First-principles data

| Crystal | Symmetry | Case | Theory | Remark | Result | observed |
|---|---|---|---|---|---|---|
| cubic CeO2 | - | (111)-oriented surface, 12.5 Å thick | r²SCAN | - | ionization potential (IP) 6.56 eV | CeO2 (Fm-3m): ionisation energy 7.55 eV (film, (111) face, photoelectron spectroscopy) |
| CdHg2ZnS4 | R3m | - | r²SCAN | - | a 4.079 Å; c 40.38 Å | - |
| Mg6La2Ge3 | - | (10-10)-oriented slab, ≈7-Å-thick layer with the outermost Ge substituted by Sn, indices in the ordered crystal's lattice basis | LDA | - | work function Φ 4.01 eV | - |
| Pt5NiGeSi2 | I-4m2 | (100) surface, 3.9 Å film | HISS | doubtful: it includes the strain energy of another functional's geometry | E_surf 1.48 J/m^2 | - |
| rhombohedral Ga4BP5 | R3m | - | PBEsol | - | wavenumber of the lowest-lying optical phonon at the Brillouin zone centre (negative if imaginary) 60.79 1/cm | - |
| orthorhombic LiAgAl2Sn2Se8 | Imm2 | - | PBEsol | - | calculated Eg 0.19 eV | - |
| triclinic Sn3Si4C3 | P1 | P_C center (site 3 of 3), 1/9 substitution | r²SCAN | - | electronic DOS in a window of about ±0.4 eV centered on the Fermi energy 0.183 states/eV per atom | - |
| triclinic Cd2HgZnS4 | P1 | Va_Zn[0] center, 32-atom simulation cell | r²SCAN | - | calculated largest spacing between adjacent energy levels near the Fermi level 1.292 eV; calculated electronic gap between occupied and empty levels 0.000 eV | - |
| hexagonal YZr3 | P6_3/mmc | (0001)-oriented surface, 10.4 Å thick | vdW-DF2 | doubtful: it includes the strain energy of another functional's geometry | E_surf 1.32 J/m^2 | - |
| monoclinic V2O5 | C2/m | N_O center (3-fold site), 1/20 substitution | r2SCAN+rVV10 | - | energy of substitution 4.62 eV | - |
| Y3Pd2Al7 | R-3m | Si substituting for Al (6-fold site), 3.57% Si | r²SCAN | - | electronic DOS in a window of about ±0.4 eV centered on the Fermi energy 0.444 states/eV per atom | - |
| hexagonal Mg9Si5 | P6_3/m | Ru_Si center (site 1 of 3), 1/10 substitution | TM | - | energy of substitution 2.18 eV | - |
| tetragonal Ge3Si | I-42d | Si_i[0] center, supercell size: 64 atoms, chemical potential limit: Ge-rich | WC | doubtful: it includes the strain energy of another functional's geometry | energy of formation 3.58 eV | - |
| monoclinic La3NPSb | P2_1/m | (010)-oriented surface, 12.9 Å thick | r²SCAN | - | calculated Eg 0.59 eV | - |
| Ni2AuAg3Pd6In3 | Cm | - | r²SCAN | - | average distance d_avg from Au to the 12 nearest atoms 2.830 Å; average distance d_avg from Ni to the 12 nearest atoms 2.791 Å | - |
| tetragonal CuAuO2 | I4_122 | Ge_Au center, 1/8 substitution | HSE06 | doubtful: a missing or small moment may come from starting with too little spin, or none | energy of substitution -3.55 eV | - |
| monoclinic Nb6C5 | - | - | r²SCAN | - | a 5.491 Å; b-axis length 9.489 Å; c 5.479 Å | a = 5.447, b = 9.435, c = 5.447 Å (diffraction, on the paper's own axes) |
| hexagonal MoNiAs | P-62m | P_As center (3-fold site), 1/9 substitution | LDA | - | electronic DOS in a window of about ±0.4 eV centered on the Fermi energy 0.715 states/eV per atom | - |
| monoclinic Rh3Ni2CuAl6 | C2/m | Ag_Rh center (site 1 of 2), 1/9 substitution | HSE06 | - | energy of substitution 2.89 eV | - |
| monoclinic Hf2Mo3Si4 | P2_1/c | - | HSEsol | - | calculated Eg 0.00 eV | - |
| orthorhombic NbCo | Pnma | - | r²SCAN | - | cell volume per atom 14.2 Å³/atom | - |
| tetragonal ZnGa2S4 | P-42m | - | HSE06 | - | calculated largest spacing between adjacent energy levels near the Fermi level 3.137 eV; calculated electronic gap between occupied and empty levels 3.137 eV | - |
| Al4CO4 | Cmc21 | Mo substituting for Al (site 1 of 3), 1 in 24 | r²SCAN | - | calculated largest spacing between adjacent energy levels near the Fermi level 2.703 eV; calculated electronic gap between occupied and empty levels 0.483 eV | - |
| monoclinic Cu2ZrTe3 | C2/m | - | vdW-DF-C09 | doubtful: it includes the strain energy of another functional's geometry | heat of formation -0.40 eV atom⁻¹ | - |
| NiAs-type PtSn | - | - | HSE06 | - | electronic DOS in a window of about ±0.4 eV centered on the Fermi energy 0.306 states/eV per atom | - |
| Ta4Co5 | - | (100) film, about 12 Å thick ({110} on the underlying cubic axes) | PBEsol | - | a 3.724 Å; b-axis length 8.010 Å; mean nearest-neighbor separation 2.476 Å; thickness between the outermost atoms 11.02 Å | - |
| HfNb3WC5 | R3m | - | r²SCAN | - | a 3.177 Å; c 38.73 Å | - |
| hexagonal HfGe2 | P6_222 | (0001)-oriented surface, 21.0 Å thick | HSEsol | - | electronic DOS in a window of about ±0.2 eV centered on the Fermi energy 0.368 states/eV per atom | - |
| CuNb2O6 | - | (100)-oriented slab, with a thickness of about 11 Å, orientation given in the ordered crystal's own axes | r²SCAN | not the ground state | electron affinity 5.20 eV | - |
| cubic Li4V4Os4SnPb3 | P-43m | - | PET-MAD-S 1.6+D3(BJ) (machine-learned potential) | - | cell volume per atom 15.2 Å³/atom | - |
| β-InSe | P63/mmc | sheet, 1 layer | r2SCAN+D3(BJ) | - | cleavage energy Ecl 0.25 J/m^2 | - |
| Rh5CuAl6 | Immm | (001) surface, 19.1 Å film | r2SCAN+rVV10+SOC | - | electronic DOS in a window of about ±0.2 eV centered on the Fermi energy 0.323 states/eV per atom | - |